Compound  Space group  Case  Theory  Remark  Result  experimental value
WC-type VN  P-6m2  +3% uniaxial strain along [1-100], other dimensions held  GFN1-xTB (tight binding)  -  lowest zone-center optical phonon frequency (negative if imaginary) 358.6 cm⁻¹  -
rhombohedral I₄MnPb  R3̄m, No. 166  on the lattice of PbCdI4  PBE+D3(BJ)  -  second-order elastic constant C44 4.96 GPa; largest local spin magnetic moment μ_spin 4.502 μB; Poisson's ratio (Voigt–Reuss–Hill average) 0.263  -
PtS2  Pa-3  -  rVV10  -  compression modulus 125 GPa  -
TiV2NbO8  Cmm2  +3% shear strain between [001] and [100]  SevenNet-0 (machine-learned potential)  -  strain energy 0.207 meV atom⁻¹; stress in shear 1.214 GPa  -
W2SeTe3  P21/m  -  rev-vdW-DF2  -  mean atomic volume 25.0 Å³/atom  -
hexagonal C₂W₃Zr  P6₃/mmc, No. 194  -  PBEsol  -  ΔEf 0.11 eV/atom  -
TiNbNO3  P21  -  PBEsol  -  static dielectric constant κ 28.8  -
rhombohedral Ga₅N₆Sc  R3, No. 146  -  GFN1-xTB (tight binding)  -  second-order elastic constant C44 32.57 GPa; Poisson's ratio (Voigt–Reuss–Hill average) 0.319; longitudinal wave velocity of the polycrystalline aggregate 5.421 km s⁻¹; vt (polycrystal) 2.793 km s⁻¹; elastic Debye temperature θD 403.7 K  -
orthorhombic AlHf₂NbO₈  Cmm2, No. 35  -  PET-OMat-S (machine-learned potential)  without LO-TO splitting  top zone-centre optical mode 793 cm⁻¹  -
trigonal CGe₂PbSi₂  P3m1, No. 156  -  PET-OMat-S (machine-learned potential)  -  mean atomic volume 21.0 Å³/atom  -
TiSi2O6  C222  -  r2SCAN  -  ΔEf -3.06 eV/atom  -
rhombohedral AlO₃Sc  R32, No. 155  -2.4% uniaxial strain along [0001]  LDA  -  calculated VBM–CBM gap 4.11 eV  -
8H-CSi  -  -1.5% biaxial strain in the (0001) plane  CHGNet 0.3.0 (machine-learned potential)  -  mean atomic volume 10.3 Å³/atom  unstrained CSi (8-layer polytype, P63mc): volume 10.34 Å³/atom (diffraction)
NbNiGe2Si2  F222  on the lattice of HfNiGe2Si2  LDA  -  electronic DOS in a window of about ±0.2 eV centered on the Fermi energy 0.631 states/eV per atom  -
Nb2TaCN2  P3m1  -  PBE  -  mean atomic volume 11.1 Å³/atom  -
rhombohedral AlBi₂O₆Sc  R3, No. 146  -  SCAN  -  ΔEf -2.43 eV/atom  -